## coccinite (mercuric iodide), (001) slab
r²SCAN+rVV10 results
ionization potential: 6.30 eV

## cubic CsMgBi (110) surface (space group P2_13)
r2SCAN meta-GGA results
ionization potential: 2.56 eV

## orthorhombic NaAg2TaSeS3 (010) surface (space group Pmn2_1)
r²SCAN+rVV10 results
ionization potential: 6.03 eV

## LiVO3 (space group Pbcn), (110) surface
r2SCAN meta-GGA results
ionization potential: 8.64 eV

## monoclinic SrAl2GeO6 (110) surface (space group P2_1/c)
r2SCAN meta-GGA results
ionization potential: 7.10 eV

## Tl2S (space group P-3m1), (0001) surface
r²SCAN+rVV10 results
ionization potential: 3.73 eV

## cubic aluminum antimonide (100) surface (space group Pa-3)
r²SCAN+rVV10 results
ionization potential: 4.97 eV
lab value: AlSb (F-43m): ionisation energy = 5.2 eV

## fluorite titanium dioxide (110) surface (space group Fm-3m)
r2SCAN meta-GGA results
ionization potential: 6.08 eV
lab value: TiO2 (P42/mnm): ionisation energy = 8.2 eV ((110) face)

## tetragonal magnesium cobaltite (110) surface (space group P4_122)
r2SCAN meta-GGA results
ionization potential: 5.03 eV

## monoclinic lead fluorosilicate (10-2) surface (space group P2/c)
r²SCAN+rVV10 results
ionization potential: 9.35 eV

## Sn5TeS4 (space group Pnma), (100) surface
r2SCAN meta-GGA results
ionization potential: 4.75 eV

## monoclinic LaBi3Te6 (010) surface (space group C2/m)
r2SCAN meta-GGA results
ionization potential: 5.39 eV